Calculated properties

formula & symmetry & system & theory & average volume per atom [A^3/atom] & experimental value \\
\hline
cubic CaF$_{2}$ & - & -2% uniaxial strain along [110] & GGA-PBEsol & 13.2 & unstrained CaF2 (Fm-3m): volume 13.59 Å³/atom (298 K, diffraction) \\
HgCd4Se2Te3 & R3m & - & SevenNet-0 (machine-learned potential) & 33.9 & - \\
Ge$_{2}$N$_{2}$O & Cmc2$_{1}$ & -1% uniaxial strain along [010] & BLYP & 14.7 & unstrained Ge2N2O (Cmc21): volume 13.68 Å³/atom (diffraction) \\
LaPtZnAl$_{2}$ & I4mm & - & vdW-DF-C09 & 19.5 & - \\
Cs$_{2}$S$_{2}$O$_{5}$ & P1 & - & GGA-PBEsol & 23.0 & - \\
MgPt$_{2}$Ga & I4/mmm & - & GGA-PBEsol & 14.8 & - \\
Ti3Sn & P4/mmm & - & HSE06 hybrid DFT & 17.8 & - \\
RbKCd$_{2}$Cl$_{4}$Br$_{2}$ & I4/mmm & - & GGA-PBEsol & 29.0 & - \\
LiC$_{2}$O$_{2}$ & C2/m & - & MACE-MPA-0 (machine-learned potential) & 11.7 & - \\
YInSe$_{3}$ & P2$_{1}$/m & - & rev-vdW-DF2 & 30.4 & - \\
NaLiZnSeS & Cm & - & PET-OMAD-S+D3(BJ) (machine-learned potential) & 18.2 & - \\
HfO2 & Pa-3 & - & OFR2 & 11.2 & HfO2 (P21/c): volume 11.53 Å³/atom (diffraction) \\
HfZrSe$_{3}$Te & P3m1 & -0.75% uniaxial strain along [1-100] & HSE06+D3(BJ) & 24.7 & - \\
Cd$_{8}$S$_{7}$Se & P3m1 & - & Stillinger-Weber (force field) & 25.2 & - \\
EuNiGe$_{3}$ & I4mm & - & SCAN+rVV10 & 17.7 & - \\
La$_{2}$CuLiSi$_{2}$ & Amm2 & - & BEEF-vdW & 22.3 & - \\